{"formula": "Cu2MnO4", "sg": "Imma", "case": "compare: mixture", "xc": "RPBE", "GGA-RPBE atomic volume [Å^3/atom]": 10.71, "formation energy computed using the RPBE functional [eV atom⁻¹]": -0.895, "maximum local magnetic moment (RPBE) [μB]": 2.47}
{"formula": "Sr2MgIrO6", "sg": "I4/m", "case": "transition: Néel", "xc": "r2SCAN fit to orders, Monte Carlo", "Néel temperature from energy mapping [K]": 99}
{"formula": "KBa2Ta3O10", "sg": "Amm2", "xc": "r2SCAN meta-GGA", "volume per atom [Å^3/atom]": 14}
{"formula": "Ho3Mg3RhAu2", "sg": "P-62m", "xc": "DFT (PBE)", "calculated density [g/cm³]": 8.90, "signed distance to the hull of all other phases (positive above) [meV/atom]": 21, "density of states at the Fermi energy [per eV per atom]": 0.92}
{"formula": "RbCuTe", "sg": "P6_3/mmc", "xc": "r2SCAN meta-GGA", "theoretical energy band gap [eV]": 0.9}
{"formula": "K5Mo11O31", "sg": "P2", "xc": "r2SCAN+U", "volume per atom [Å^3/atom]": 13}
{"formula": "Ni2BeGe2", "sg": "Pnma", "xc": "r2SCAN meta-GGA", "bulk modulus B [GPa]": 155}
{"formula": "NaBiAl2O6", "sg": "R3", "xc": "r2SCAN meta-GGA", "ε_elec from r2SCAN": 4.25}
{"formula": "BaNi2Sb2", "sg": "C2/m", "xc": "r2SCAN meta-GGA", "calculated density [g/cm³]": 7.13, "signed distance to the hull of all other phases (positive above) [meV/atom]": -6, "cohesive energy Ec [eV atom⁻¹]": 3.89, "density of states at the Fermi energy [per eV per atom]": 0.65}
{"formula": "R8 Si", "sg": "R-3", "measured": "Si (Fd-3m): volume 20.02 Å³/atom (diffraction)", "xc": "r2SCAN meta-GGA", "volume per atom [Å^3/atom]": 18}
{"formula": "TiVO3", "sg": "R3c", "xc": "r2SCAN+U+rVV10", "magnetic moment per atom [μB/atom]": 0.0}
{"formula": "Cu2HgCl4", "sg": "P-42m", "xc": "HSE06 hybrid DFT", "enthalpy of formation [eV atom⁻¹]": -0.7}